{"formula": "MgIn₂Cl₄", "sg": "C2/m", "xc": "r2SCAN+rVV10", "lowest optical phonon at the zone centre (negative if imaginary) [cm⁻¹]": 30.18}
{"formula": "Sr2AlNbO6", "sg": "Fm-3m", "case": "+1% biaxial strain in the (110) plane", "xc": "MACE-MPA-0 (machine-learned potential)", "energy relative to the unstrained cell [meV/atom]": 2.491, "mean in-plane stress, positive in tension [GPa]": 3.218}
{"formula": "In₂P₃N₅", "sg": "I4̄m2", "case": "P = 2 GPa", "xc": "HSE06", "density of states within about 0.2 eV of the Fermi level [states/eV per atom]": 0.225}
{"formula": "K₃AgCl₄", "sg": "Cmmm", "xc": "r2SCAN", "volume [Å³/atom]": 28.2}
{"formula": "YHf2", "sg": "R-3m", "xc": "r2SCAN", "phonon-limited resistivity at 300 K [μΩ cm]": 82.9}
{"formula": "FrRbLuInI₆", "sg": "F4̄3m", "xc": "LDA", "mean electronic relative permittivity": 4.256, "long-wavelength refractive index (mean over directions)": 2.063, "birefringence (extraordinary less ordinary index)": 0.000}
{"formula": "Cd3Sn3Se5Te", "sg": "P3m1", "case": "on the lattice of Cd3Zn3Se5Te", "xc": "r2SCAN", "mean distance to the nearest neighbour [Å]": 2.669, "mean distance from the Sn site to its 4 nearest neighbours [Å]": 2.802}
{"formula": "Cs₂AuBr", "sg": "Fm3̄m", "xc": "vdW-DF-cx", "volume [Å³/atom]": 35.9}
{"formula": "Ruddlesden-Popper Ba2ZrO4", "sg": "I4/mmm", "experiment": "volume 17.16 Å³/atom (diffraction)", "xc": "SevenNet-l3i5+D3(BJ) (machine-learned potential)", "volume [Å³/atom]": 17.2}
{"formula": "Sr₂PtAl", "sg": "Amm2", "xc": "PET-MAD-S 1.6 (machine-learned potential)", "shear modulus (Hill average) [GPa]": 11.77, "Young's modulus (Hill average) [GPa]": 32.12, "Poisson's ratio (Hill average)": 0.364, "longitudinal speed of sound in a polycrystal [km/s]": 3.136, "transverse speed of sound in a polycrystal [km/s]": 1.450, "elastic Debye temperature [K]": 157.4}
{"formula": "PdP₂O₆", "sg": "Pmna", "experiment": "volume 13.41 Å³/atom (diffraction)", "xc": "MACE-MPA-0 (machine-learned potential)", "volume [Å³/atom]": 15.3}
{"formula": "Mg₆Hf₂ZrIn₃", "sg": "C2/m", "xc": "SevenNet-0 (machine-learned potential)", "volume [Å³/atom]": 21.5}
{"formula": "WV₂C₂", "sg": "R3̄m", "xc": "SevenNet-0 (machine-learned potential)", "remark": "without LO-TO splitting", "top optical phonon [cm-1]": 625}
{"formula": "CsGeSbBr6", "sg": "P312", "xc": "r2SCAN", "density [g/cm³]": 3.588, "mean distance to the nearest neighbour [Å]": 2.911, "lattice constant a [Å]": 7.227, "lattice constant c [Å]": 8.255, "mean distance from the Ge site to its 6 nearest neighbours [Å]": 2.819}
{"formula": "Nb3Pd", "sg": "Pm-3n", "case": "on the lattice of V3Pd", "xc": "optPBE-vdW", "remark": "without LO-TO splitting", "top optical phonon [cm-1]": 342}
{"formula": "RbIrS₂", "sg": "R3m", "xc": "HSE06", "highest zone-centre vibration of the computed cell [cm⁻¹]": 372.8}
{"formula": "CuNbO3", "sg": "C2/m", "case": "+3% biaxial strain in the (100) plane, other dimensions held", "xc": "PBEsol", "energy relative to the unstrained cell [meV/atom]": 14.81, "mean in-plane stress, positive in tension [GPa]": 5.819}
{"formula": "BaSrCaFeO5", "sg": "Imm2", "xc": "HSE06", "energy of formation [eV/atom]": -2.36}
{"formula": "Hg4S2SeTe", "sg": "R3m", "xc": "r2SCAN", "remark": "without LO-TO splitting", "top optical phonon [cm-1]": 267}
{"formula": "MoAu", "sg": "Pmmn", "case": "keeping the TaAu lattice", "xc": "r2SCAN", "remark": "doubtful", "mean Fermi velocity [10⁵ m/s]": 3.722}
{"formula": "CrAu4", "sg": "C2/m", "case": "+1.5% biaxial strain in the (001) plane", "xc": "PBEsol+DMFT", "calculated band gap [eV]": 0.00}
{"formula": "Sn₂TiSe₄Te₂", "sg": "C2/m", "case": "P = 6 GPa", "xc": "HISS", "calculated band gap [eV]": 0.00}
{"formula": "Rb₂TeCl₄I₂", "sg": "I4/mmm", "case": "P = 4.5 GPa", "xc": "CHGNet 0.3.0 (machine-learned potential)", "volume [Å³/atom]": 29.0}
{"formula": "Li₄SrAs₂", "sg": "R3̄m", "xc": "PBEsol", "elastic constant C13 [GPa]": 10.82, "elastic constant C33 [GPa]": 85.63, "elastic constant C44 [GPa]": 26.60, "Poisson's ratio (Hill average)": 0.167, "longitudinal speed of sound in a polycrystal [km/s]": 5.021, "transverse speed of sound in a polycrystal [km/s]": 3.176}
{"formula": "Sn₄CdPbS₂Te₄", "sg": "Cm", "xc": "PBEsol", "energy of formation [eV/atom]": -0.34}
{"formula": "V2MoCr", "sg": "Fm-3m", "xc": "r2SCAN-L", "volume [Å³/atom]": 13.4}
{"formula": "InGa2AlAs4", "sg": "I-4", "xc": "r2SCAN", "elastic Debye temperature [K]": 329.7}
{"formula": "Cu₂GaAlOSe₃", "sg": "P1", "xc": "PBEsol", "shear modulus (Hill average) [GPa]": 28.80, "Young's modulus (Hill average) [GPa]": 76.43, "Poisson's ratio (Hill average)": 0.327, "longitudinal speed of sound in a polycrystal [km/s]": 4.542, "transverse speed of sound in a polycrystal [km/s]": 2.304, "elastic Debye temperature [K]": 292.1}
{"formula": "alpha-VIr", "sg": "Cmmm", "experiment": "volume 13.67 Å³/atom (diffraction)", "xc": "PET-OMAD-S (machine-learned potential)", "volume [Å³/atom]": 13.4}
{"formula": "MgPb₂Se₃", "sg": "P3̄m1", "case": "-1.2% (0001) biaxial strain", "xc": "PBEsol", "remark": "doubtful: the gap is so narrow that the bands may be crossed or inverted", "calculated smallest direct gap [eV]": 0.482}
{"formula": "RuTiAl", "sg": "I4mm", "xc": "rev-vdW-DF2", "volume [Å³/atom]": 14.7}
{"formula": "Ca₆ZrO₈", "sg": "Fm3̄m", "xc": "SCAN", "remark": "doubtful", "hole mass (harmonic mean over directions) [m_e]": 1.440}